First-principles data

Formula; Symmetry; Case; observed; Theory; Remark; Result
PtSn2V2S10; P-3m1; -; -; r2SCAN+D3(BJ); -; volume 20.0 A^3/atom
TiCuSi; P63/mmc; -; -; DFT-r2SCAN; -; "elastic tensor component C33 196.2 GPa; elastic tensor component C44 101.2 GPa; VRH Poisson's ratio 0.253; vL (polycrystal) 7.030 km/s; S-wave velocity of the polycrystalline material 4.041 km/s; Debye temperature from elastic constants 560.4 K"
cubic CaTiPb2O6; F-43m; -; -; BEEF-vdW; doubtful: it includes the strain energy of another functional's geometry; heat of formation -1.94 eV atom⁻¹
orthorhombic Pb2FeTaO6; Pmm2; -; Pb2FeTaO6 (alloy, R3m): ordered moment 3.08 μB (for Fe, 10 K, neutron powder diffraction); HSE12s; not the ground state; maximum spin magnetic moment on a single atom 4.328 μB
tetragonal Pu2Pt2Ge; P4/mbm; -; -; PET-OMat-S (machine-learned potential); not the ground state; "isotropic shear modulus μ (Hill approximation) 27.49 GPa; aggregate Young's modulus Y (VRH) 75.69 GPa; elastic tensor component C11 122.4 GPa; elastic tensor component C12 81.48 GPa; elastic tensor component C13 93.92 GPa; elastic tensor component C33 146.4 GPa"
trigonal ZrVS2Se2; P-3m1; under biaxial strain of -2% in the (0001) plane; -; rev-vdW-DF2; doubtful: the average over energy may be far from the value at the Fermi level itself, and can even change the other way; near-Fermi-level density of states (DOS, window half-width ≈ 0.2 eV) 0.355 states/eV per atom
wolframite InTaO4; P2/c; -; -; mBEEF; -; electron effective mass 1.03 m0
tetragonal TiTaNiGa5; P4/mmm; lattice fixed to that of TiTaNiAl5; -; DFT-HSE06; -; theoretical bandgap 0.00 eV